First-principles data

formula, symmetry, case, functional, volume [Å³/atom], lab value
BaMnSb2, I4/mmm, at 1 GPa, PBEsol, 28.2, BaMnSb2 (I4/mmm) at ambient pressure: volume = 31.22 Å³/atom (diffraction)
ZnLu2O4, I4/mmm, -, PBEsol, 11.9, -
TaN (tantalum nitride), P63/mmc, -, LAK, 10.9, volume = 9.89 Å³/atom (diffraction)
La6AlSn, P4/mmm, -, PBE, 31.6, -
ordered InGa0.5Al0.5O3, P-6m2, +1.2% biaxial strain in the (0001) plane, PBE+D3(BJ), 11.8, -
InTlSe2 (indium thallium selenide), I4/mcm, -0.75% biaxial strain in the (001) plane, PET-OMAD-S (machine-learned potential), 25.7, unstrained InTlSe2 (I4/mcm): volume = 27.77 Å³/atom (diffraction)
Ba2SrTi3O9 (barium strontium titanium oxide), P4/mmm, -1.5% uniaxial strain along [100], PET-OMat-S (machine-learned potential), 12.7, -
8H-ZnS, P63mc, -0.8% biaxial strain in the (0001) plane, r²SCAN, 19.3, "unstrained ZnS (8-layer polytype, P63mc): volume = 19.71 Å³/atom (diffraction)"
Zr5HfCN5, P3m1, -, PBEsol, 11.9, -
InGaAlP3 (indium gallium aluminum phosphide), Cm, -, RPBE+D3, 22.4, -
CoNi2GeSi2, Pmm2, at 4 GPa, PET-OMAD-S (machine-learned potential), 11.4, -
intermetallic AgCu4NiSn2, R3m, -, PBEsol, 14.4, -